First-principles data

GGA-PBEsol run on Ti3N4 (space group R-3m) (remark: without LO-TO splitting) finished: highest-frequency Γ mode without LO–TO splitting = 713 cm⁻¹
PET-OMat-S+D3(BJ) (machine-learned potential) run on GeBiTe2Se (space group C2) (remark: without LO-TO splitting) finished: highest-frequency Γ mode without LO–TO splitting = 291 cm⁻¹
PET-MAD-S 1.6 (machine-learned potential) run on LaHfSbO6 (space group P312) (remark: without LO-TO splitting) finished: highest-frequency Γ mode without LO–TO splitting = 660 cm⁻¹
r2SCAN meta-GGA run on ZrTi2AgN (space group P4/mmm), +1% uniaxial strain along [110] (remark: without LO-TO splitting) finished: highest-frequency Γ mode without LO–TO splitting = 603 cm⁻¹
DFT-LDA run on Al2Te3 (space group I41md) (remark: without LO-TO splitting) finished: highest-frequency Γ mode without LO–TO splitting = 396 cm⁻¹
r2SCAN meta-GGA run on CsPtH2 (space group Cmcm), on the lattice of FrPtH2 (remark: doubtful: a control may not isolate what it is meant to, or may not be quite as described; without LO-TO splitting) finished: highest-frequency Γ mode without LO–TO splitting = 1671 cm⁻¹
GGA-PBEsol run on FrGaO2 (space group I-42d), -1.2% biaxial strain in the (001) plane (remark: without LO-TO splitting) finished: highest-frequency Γ mode without LO–TO splitting = 791 cm⁻¹
MACE-MPA-0 (machine-learned potential) run on BaAu2Ni (space group R-3m) (remark: without LO-TO splitting) finished: highest-frequency Γ mode without LO–TO splitting = 165 cm⁻¹
GGA-PBEsol run on WPt5 (space group P-62m), at 4.5 GPa (remark: without LO-TO splitting) finished: highest-frequency Γ mode without LO–TO splitting = 195 cm⁻¹
DFT-LDA run on GaGeTe (space group C2/m) (remark: doubtful: differences from other cells or methods may come from unequal k-meshes, smearings or other settings; without LO-TO splitting) finished: highest-frequency Γ mode without LO–TO splitting = 295 cm⁻¹ [measured: GaGeTe (alpha, trigonal layered, R-3m): highest zone-centre phonon 296 cm⁻¹ (300 K, Raman scattering)]
GFN1-xTB (tight binding) run on Ga2Al2NP3 (space group C2) (remark: without LO-TO splitting) finished: highest-frequency Γ mode without LO–TO splitting = 441 cm⁻¹
r2SCAN meta-GGA run on WPt2Cu (space group P4/mmm), +1.5% biaxial strain in the (100) plane, other dimensions held (remark: without LO-TO splitting) finished: highest-frequency Γ mode without LO–TO splitting = 193 cm⁻¹
r2SCAN meta-GGA run on Ca2BiSb2 (space group Immm), +1.2% biaxial strain in the (100) plane (remark: without LO-TO splitting) finished: highest-frequency Γ mode without LO–TO splitting = 176 cm⁻¹
GGA-PBEsol run on Ca2MgCrO6 (space group I4/m) (remark: without LO-TO splitting) finished: highest-frequency Γ mode without LO–TO splitting = 776 cm⁻¹
rVV10 run on Pb2ZnO2Br2 (space group C2/m), on the lattice of Pb2ZnO2I2 (remark: without LO-TO splitting) finished: highest-frequency Γ mode without LO–TO splitting = 521 cm⁻¹
HSE06 hybrid DFT run on chalcopyrite CuGaS2 (space group I-42d), +1.5% biaxial strain in the (001) plane (remark: without LO-TO splitting) finished: highest-frequency Γ mode without LO–TO splitting = 357 cm⁻¹ [measured: unstrained CuGaS2 (chalcopyrite, I-42d): highest zone-centre phonon 372 cm⁻¹ (Raman spectroscopy)]
r2SCAN meta-GGA run on LiLu2RuO6 (space group P21/c), -2.4% uniaxial strain along [010], other dimensions held (remark: without LO-TO splitting) finished: highest-frequency Γ mode without LO–TO splitting = 705 cm⁻¹
GGA-PBEsol run on Li2CdSiSe2STe (space group Cm) (remark: without LO-TO splitting) finished: highest-frequency Γ mode without LO–TO splitting = 488 cm⁻¹
MACE-MPA-0+D3(BJ) (machine-learned potential) run on Cs3RbAs4H4 (space group P1), at 3 GPa (remark: without LO-TO splitting) finished: highest-frequency Γ mode without LO–TO splitting = 1763 cm⁻¹
vdW-DF3-opt1 run on RuAuZn2 (space group P4/mmm) (remark: without LO-TO splitting) finished: highest-frequency Γ mode without LO–TO splitting = 228 cm⁻¹
r2SCAN meta-GGA run on Rb2AuI (space group R-3m) (remark: without LO-TO splitting) finished: highest-frequency Γ mode without LO–TO splitting = 86 cm⁻¹
HSE06 hybrid DFT run on Cu2SnSb (space group R-3m) (remark: without LO-TO splitting) finished: highest-frequency Γ mode without LO–TO splitting = 158 cm⁻¹
r2SCAN meta-GGA run on MgVO3 (space group Cmcm), +1.6% biaxial strain in the (100) plane (remark: without LO-TO splitting) finished: highest-frequency Γ mode without LO–TO splitting = 968 cm⁻¹
HSE06 hybrid DFT run on CuGaGe (space group F-43m) (remark: without LO-TO splitting) finished: highest-frequency Γ mode without LO–TO splitting = 186 cm⁻¹
HSE06 hybrid DFT run on Li2CdSiSe4 (space group I-4) (remark: without LO-TO splitting) finished: highest-frequency Γ mode without LO–TO splitting = 420 cm⁻¹
MACE-MPA-0 (machine-learned potential) run on HfV2Rh9 (space group P-3m1), -0.8% biaxial strain in the (0001) plane (remark: without LO-TO splitting) finished: highest-frequency Γ mode without LO–TO splitting = 242 cm⁻¹
GGA-PBEsol run on K4H2O2BrCl (space group Pm) (remark: without LO-TO splitting) finished: highest-frequency Γ mode without LO–TO splitting = 3643 cm⁻¹
N12 run on CaMnF6 (space group R-3m), on the lattice of SrMnF6 (remark: without LO-TO splitting) finished: highest-frequency Γ mode without LO–TO splitting = 606 cm⁻¹
PET-OMAD-S (machine-learned potential) run on HfZrAg2 (space group P4mm) (remark: without LO-TO splitting) finished: highest-frequency Γ mode without LO–TO splitting = 195 cm⁻¹
GGA-PBEsol run on Zn2BiS (space group R-3m) (remark: without LO-TO splitting) finished: highest-frequency Γ mode without LO–TO splitting = 173 cm⁻¹
PET-OMAD-S (machine-learned potential) run on MgAl2Se4 (space group P-42m) (remark: without LO-TO splitting) finished: highest-frequency Γ mode without LO–TO splitting = 406 cm⁻¹
GGA-PBEsol run on CrN2 (space group P-6m2) (remark: without LO-TO splitting) finished: highest-frequency Γ mode without LO–TO splitting = 1169 cm⁻¹